Crystal; Symmetry; Case; experiment; Method; Remark; Computed E_gap [eV]
La2YLuO6; P3m1; -1% biaxial strain in the (0001) plane; -; B3LYP; -; 5.43
YScTa2O8; P2, #3; -; -; GW (G0W0@PBE); -; 5.91
B3N2P; Amm2, #38; -; -; r²SCAN+D3(BJ); -; 1.00
HfZrO4; P-4m2; -0.75% biaxial strain in the (001) plane; -; PBE; -; 4.32
cotunnite-type CaH2; Pnma, #62; +2.25% shear deformation between [001] and [100]; -; revTPSS; -; 3.49
Cu4SiCS6; C2, #5; -; -; r²SCAN+D4; -; 0.84
chalcopyrite AgGaTe2; -; -; band gap 1.32 eV; GLLB-SC; -; 0.80
ordered Ga0.5Al0.5N; P3m1, #156; -; -; HSE06@PBE; -; 3.78
cubic ZrO2; Fm-3m, #225; -; band gap 5.8 eV (cubic fluorite, indirect); GW (G0W0@PBE); -; 4.67
ordered W0.5Mo0.5O3; P4mm, #99; under biaxial strain of -0.5% in the (001) plane; -; LDA; doubtful: the gap is so narrow that the bands may be crossed or inverted; 0.11
ordered GaTe0.5Se0.5; R3m, #160; under biaxial strain of +1% in the (0001) plane; GaTe0.5Se0.5 (alloy, monoclinic, C2/m): band gap 1.8 eV (nanostructure, photoluminescence); r2SCAN; -; 0.48
CuAu-ordered In0.5Ga0.5P; P-4m2, #115; -; In0.5Ga0.5P (alloy, F-43m): band gap 1.9 eV (295 K); RPBE; -; 0.70
wurtzite GaN; -; under biaxial strain of +2% in the (0001) plane; unstrained GaN (wurtzite, P63mc): band gap 3.42 eV (300 K); GLLB-SC; -; 2.57
Zr2N2S; P63/mmc; +3% uniaxial strain along [1-100]; Zr2N2S (P63/mmc): optical gap 2.9 eV (film, nanostructure, 99 nm, ellipsometry); HSE06@PBE; -; 1.66
B4N3P; P-6m2; -; -; HSE06@PBE; -; 0.38
MoReSe3Te; P3m1, #156; at 1.5 GPa; -; rev-vdW-DF2; -; 0.00
CoNiGeSi; Pm; +2% biaxial strain in the (001) plane, other dimensions held; -; PBE; -; 0.00
NbWAl10; P312, #149; -; -; revTPSS; -; 0.00
ZnHgSSe; Pmm2, #25; under biaxial strain of +3% in the (001) plane; -; HSE06; -; 1.11
KBiO2; P4mm; -; -; LDA (VWN); -; 0.76
VNbN2; P-3m1, #164; constrained to the VMoN2 lattice; -; PBEsol; -; 0.00
Ba2AlTaO6; P4/mmm; +1% biaxial strain in the (100) plane; -; HSE06@PBE; -; 2.81
Zr2O3Te; Pmm2, #25; -; -; HSE06@PBE; -; 1.11
Ti5V3Si8; Cmmm, #65; +3% [001] uniaxial strain; -; LDA; -; 0.00
KNa5S6; Amm2, #38; -; -; HSE06@PBE; -; 1.85
Sn3Si5; C2/c; -; -; PBE0; -; 1.61
MgGeO3; C2/m, #12; -0.75% [100] uniaxial strain; unstrained MgGeO3 (Pbca): optical gap 5.68 eV (polycrystal, 295 K, diffuse reflectance); HSE06@PBE; -; 4.47
SnSSe; -; two-dimensional crystal; -; WC; -; 0.90
As; -; sheet, +3% uniaxial strain in its plane, at right angles to a shortest lattice vector; -; PBEsol; -; 0.36
Al4PSbAs2; I-4, #82; under biaxial strain of +1.6% in the (001) plane; -; PBEsol; -; 0.89
tausonite (SrTiO3); -; -; band gap 3.26 eV (an indirect gap, at a low temperature, by optical absorption, on a single crystal); PBE; -; 1.90
TaVO5; Pm, #6; -; -; PW91; -; 0.86